Computed values

* Sc3BiSe2 (Immm): GGA-PBEsol volume per atom 21.9 Å³/atom
* hexagonal NpBr3 (P63/m, #176): CHGNet 0.3.0 (machine-learned potential) (remark: doubtful: it relaxed to a cell whose proportions differ from the given one's by over 8%) volume per atom 32.5 Å³/atom; vs experimental value: volume 29.73 Å³/atom (diffraction)
* rhombohedral Ta5C3P2 (R-3m, #166): r2SCAN meta-GGA volume per atom 12.9 Å³/atom
* orthorhombic Al6P4SbAs (C222, #21): HSE06 hybrid DFT volume per atom 22.2 Å³/atom
* orthorhombic LaY2RhPd2Al3 (Amm2, #38), uniaxial [001] strain of -1.5%: r2SCAN meta-GGA volume per atom 20.3 Å³/atom
* rutile-type PdF2, initial symmetry Pnnm: vdW-DF2 volume per atom 14.8 Å³/atom; vs experimental value: volume 13.87 Å³/atom (diffraction)
* rhombohedral Pd2Co3Ni2 (R3m, #160): SevenNet-0 (machine-learned potential) volume per atom 12.5 Å³/atom
* tetragonal WPt6Sn (P4/mmm, #123): r2SCAN meta-GGA volume per atom 15.9 Å³/atom
* rhombohedral C6H18B3Cl6N3Pb3 (R3c, #161): DFT-LDA volume per atom 13.0 Å³/atom
* orthorhombic InTaO4 (Cmcm, #63), biaxially strained by -2.4% in the (001) plane: optB88-vdW volume per atom 14.7 Å³/atom; vs experimental value: unstrained InTaO4 (P2/c): volume 11.98 Å³/atom (diffraction)
* hexagonal BaHgIn (P63/mmc, #194): GGA-PBEsol volume per atom 30.9 Å³/atom
* rhombohedral Hg2Zn3Se4Te (R3m, #160), at p = 4 GPa: r2SCAN meta-GGA volume per atom 25.0 Å³/atom